HSE06 hybrid DFT run on PdTl2F6 (110) [Fm-3m, No. 225], slab thickness = 9.0 Å finished: calculated E_g^dir = 3.750 eV
HSE06+D3 run on thallium oxychloride [Pmmn, No. 59], 2D sheet, 2 monolayers finished: calculated E_g^dir = 2.506 eV
WC run on K3F2Br (100) [Immm, No. 71], slab thickness = 10.7 Å finished: calculated E_g^dir = 3.866 eV
HSE06 hybrid DFT run on B4CO4 (110) [I-4, No. 82], slab thickness = 8.1 Å finished: calculated E_g^dir = 6.343 eV
PBEsol+U run on Sc2MoO6 [P42/mnm, No. 136] finished: calculated E_g^dir = 2.076 eV
HSE12 run on SrSiAs2, (110)-oriented film, roughly 10 angstroms thick, using the ordered phase's crystallographic axes, outermost arsenic atoms replaced by bismuth finished: calculated E_g^dir = 1.776 eV
r2SCAN meta-GGA run on CdHg3ZnTe5 (100) [Imm2, No. 44], slab thickness = 9.1 Å finished: calculated E_g^dir = 1.063 eV
HSE06 hybrid DFT run on NiSiSe [Pca21, No. 29] finished: calculated E_g^dir = 0.881 eV, directional harmonic mean hole mass ⟨1/m_h*⟩⁻¹ = 0.291 m₀
HSE06 hybrid DFT run on TaTcIrAl [F-43m, No. 216] (remark: doubtful) finished: calculated E_g^dir = 1.032 eV
HSEsol run on PbZnSeTe [P3m1, No. 156], 2D sheet, 2 monolayers finished: calculated E_g^dir = 1.254 eV
HSE06+D3(BJ) run on Ga6Te2Se3S [Cm], sheet, 1 layer finished: calculated E_g^dir = 2.655 eV
HISS+SOC run on HgGeSe (010) [P21/m, No. 11], slab thickness = 4.0 Å finished: calculated E_g^dir = 1.856 eV
sX-LDA run on MgCuP [P4/nmm, No. 129] (remark: doubtful: the gap is so narrow that the bands may be crossed or inverted) finished: calculated E_g^dir = 0.906 eV
r2SCAN meta-GGA run on ordered GaP0.4Sb0.6 (010) [Imm2, No. 44], slab thickness = 10.3 Å finished: calculated E_g^dir = 0.841 eV [expt.: GaP0.4Sb0.6 (alloy, zinc blende, F-43m): band gap = 1.04 eV (film, 300 K, spectroscopic ellipsometry)]
LDA (VWN) run on boron monoselenide [P-3m1, No. 164], 2D sheet, 3 monolayers finished: calculated E_g^dir = 2.806 eV
r²SCAN+D3(BJ) run on Y3CuO6 [P-1, No. 2] finished: calculated E_g^dir = 1.355 eV
HSE06 hybrid DFT run on ZnPbF6 [R-3, No. 148] finished: calculated E_g^dir = 3.959 eV
mBEEF run on In3B2PAs4 (100) [Imm2, No. 44], slab thickness = 3.8 Å finished: calculated E_g^dir = 0.473 eV
r2SCAN meta-GGA run on CsAcS2 (11-20) [R-3m, No. 166], slab thickness = 6.6 Å finished: calculated E_g^dir = 2.239 eV
HSEsol run on InGaAl3Sb5 [Imm2, No. 44] finished: calculated E_g^dir = 1.233 eV
HISS run on Pb7S5Se2 [P-1, No. 2] finished: calculated E_g^dir = 0.988 eV
WC run on Ba4PbAt4, (001) film, about 11 Å thick (on the ordered crystal's own axes), with Cl for the outermost At finished: calculated E_g^dir = 0.673 eV
r²SCAN+D3(BJ)-ATM run on AuSnInSe3 [Cmcm, No. 63] finished: calculated E_g^dir = 0.588 eV
HSEsol run on Mg3SnSe4 [I-42m, No. 121] finished: calculated E_g^dir = 2.304 eV